YSc₂InN₄ (I4̄m2, No. 119), (001) plane strained biaxially by +2% | DFT (PBE) | volume per atom 13 A^3/atom
BiAs (bismuth arsenide) (R3m, No. 160) | PET-MAD-S 1.6 (machine-learned potential) (remark: doubtful: it relaxed to a cell whose proportions differ from the given one's by over 8%) | volume per atom 29 A^3/atom
GeSc₂SeTe₃ (Imm2, No. 44) | DFT (PBE) | volume per atom 28 A^3/atom
MgPtMnO₄ (Imma, No. 74), in the ferromagnetic phase | DFT (PBEsol) | volume per atom 12 A^3/atom
Y₂ScAlN₄ (P2/m, No. 10) | PET-MAD-S 1.6 (machine-learned potential) | volume per atom 12 A^3/atom
Ga3Al2Sb5 (R3m) | DFT (PBE) | volume per atom 30 A^3/atom
B2 RhFe | RPBE | volume per atom 14 A^3/atom [observed: volume 13.41 Å³/atom (diffraction)]
WSeTe (P3m1), at 2 GPa | PBE+rVV10L | volume per atom 22 A^3/atom
MnCoNi6 (P4/mmm), -2% uniaxial strain along [110] | MEAM (force field) | volume per atom 11 A^3/atom
Ni₃Fe (C2/m, No. 12) | PET-OMat-S (machine-learned potential) | volume per atom 11 A^3/atom [observed: Ni3Fe (Pm-3m): volume 11.14 Å³/atom (diffraction)]
Co₂Nb₂O₇ (C2/c, No. 15) | PBE+U | volume per atom 15 A^3/atom
Ge₃SiO₈ (C2/m, No. 12), under uniaxial strain of -2.4% in the [100] direction | PET-OMAD-S (machine-learned potential) | volume per atom 9 A^3/atom
ReMoS2Te2 (P3m1), -0.8% biaxial strain in the (0001) plane | PBE+D3(BJ) | volume per atom 20 A^3/atom
ThAl₂ (P6/mmm, No. 191), under uniaxial strain of -1.2% in the [0001] direction | DFT (r2SCAN) | volume per atom 23 A^3/atom [observed: unstrained ThAl2 (P6/mmm): volume 23.13 Å³/atom (diffraction)]
CaZrO₂F₂ (R3m, No. 160) | SevenNet-0 (machine-learned potential) | volume per atom 13 A^3/atom
Pd₂Pb₃ (P3̄m1, No. 164) | PET-MAD-S 1.6 (machine-learned potential) | volume per atom 24 A^3/atom